As measured, K3Bi (Fm-3m) has a = 8.805 Å (powder X-ray diffraction). Calculations on cubic K3Bi with DFT (r2SCAN) yield a unit-cell edge length a of 8.607 Å. With DFT (r2SCAN), we obtain for Sc substituting for Ca in K2NiF4-type Ca2SiO4 (space group I4/mmm) (1 in 18) a unit-cell edge length a of 3.560 Å, a lattice parameter c of 11.63 Å, an average nearest-neighbor distance at the 9-coordinate dopant site of 2.467 Å and a relative change in mean atomic volume of -0.458 %. Calculations on a Te dopant on an In site (site 1 of 2) in bixbyite In2O3 (space group Ia-3, #206) (1 of 16 replaced) with DFT (r2SCAN) yield a unit-cell edge length a of 10.22 Å, an average nearest-neighbor distance at the 6-coordinate dopant site of 2.197 Å and a relative change in mean atomic volume of 1.769 %. With hybrid DFT (HSE06), we obtain for TiSi3C4 (space group Cm, #8) a unit-cell edge length a of 11.55 Å, a lattice parameter b of 3.136 Å, a lattice parameter c of 5.487 Å, a density of 3.417 g/cm^3, a mean distance to the closest neighbouring atom of 1.896 Å and a β angle of the conventional unit cell of 118.3 °. With hybrid DFT (HSE06), we obtain for a S dopant on an O site (3-fold site) in Mg2WO5 (space group Cmcm, #63) (1 of 30 replaced) a unit-cell edge length a of 3.768 Å, a lattice parameter b of 10.27 Å, a lattice parameter c of 10.12 Å, an average nearest-neighbor distance at the 3-coordinate dopant site of 2.365 Å and a relative change in mean atomic volume of 2.154 %. With DFT (r2SCAN), we obtain for a Co dopant on a Cr site in HfNbCr4 (space group F-43m, #216) (1 of 16 replaced) a unit-cell edge length a of 6.968 Å, an average nearest-neighbor distance at the 6-coordinate dopant site of 2.480 Å and a relative change in mean atomic volume of -0.612 %. Calculations on a Cr dopant on a Ni site in L12 Ni3Fe (space group Pm-3m, #221) (1 of 24 replaced) with DFT-PBEsol (remark: doubtful) yield a unit-cell edge length a of 3.492 Å, an average nearest-neighbor distance at the 12-coordinate dopant site of 2.474 Å and a relative change in mean atomic volume of 0.267 %. With DFT (r2SCAN), we obtain for Ta3NbW2C3 (space group P3m1, #156) a unit-cell edge length a of 3.101 Å and a lattice parameter c of 14.49 Å. With DFT (r2SCAN), we obtain for a Pd dopant on a Pt site (next to 4 Al, 4 Ni and 4 Pt) in Pt4Ni3Al2 (space group C2/m, #12) (1 of 16 replaced) a unit-cell edge length a of 8.042 Å, a lattice parameter b of 3.859 Å, a lattice parameter c of 7.896 Å, an average nearest-neighbor distance at the 12-coordinate dopant site of 2.677 Å and a relative change in mean atomic volume of -0.100 %. With DFT (r2SCAN), we obtain for InGa3Al3P7 (space group R3m, #160) a unit-cell edge length a of 3.906 Å and a lattice parameter c of 67.16 Å. With DFT-PBEsol, we obtain for a W dopant on a vanadium site in TaVSi2As2 (space group P4mm, #99) (1 of 4 replaced) a unit-cell edge length a of 3.437 Å, a lattice parameter c of 7.645 Å, an average nearest-neighbor distance at the 9-coordinate dopant site of 2.619 Å and a relative change in mean atomic volume of 0.931 %. Calculations on a Cu dopant on a Pt site (site 3 of 5) in RuPt12Pd3 (space group P4/mmm, #123) (1 of 24 replaced) with DFT-PBEsol yield a unit-cell edge length a of 3.884 Å, a lattice parameter c of 15.60 Å, an average nearest-neighbor distance at the 12-coordinate dopant site of 2.742 Å and a relative change in mean atomic volume of -0.625 %.